Simulation summary

## HfW2VSi4 (space group Pm)
DFT-LDA results
calculated E_gap: 0.00 eV

## LuVGe4 (space group F222), on the lattice of ScVGe4
DFT (PBEsol) results
calculated E_gap: 0.00 eV

## BaMgC2O6 (space group R-3c)
HSE06@PBE results
calculated E_gap: 6.53 eV

## bismuth disulfide (space group C2/m)
HSE06@PBE results
calculated E_gap: 1.67 eV
experiment: band gap = 1.1 eV (monoclinic high-pressure phase, powder, UV-Vis-NIR spectroscopy)

## silica (space group C2), (001) in-plane biaxial strain of +1%
HSE06@PBE results
calculated E_gap: 7.40 eV
experiment: unstrained SiO2 (quartz, P3121): band gap = 9.0 eV (approximate)

## SnSi2O6 (space group C222)
rSCAN results
calculated E_gap: 3.99 eV

## WMoO6 (space group Pm)
revPBE results
calculated E_gap: 1.34 eV

## potassium metathioborate (space group R3m)
HSE06@PBE results
calculated E_gap: 1.22 eV

## SrAl2ZrO6 (space group Imm2), at 3 GPa
HSE06@PBE results
calculated E_gap: 5.46 eV

## CuSn2ZnO4 (space group P4mm)
MS2 results
calculated E_gap: 0.00 eV

## tin carbide (space group P6_3mc)
hybrid DFT (HSE06) results
calculated E_gap: 1.76 eV

## ZrTa2C3 (space group Cmcm)
DFT (PBE) results
calculated E_gap: 0.00 eV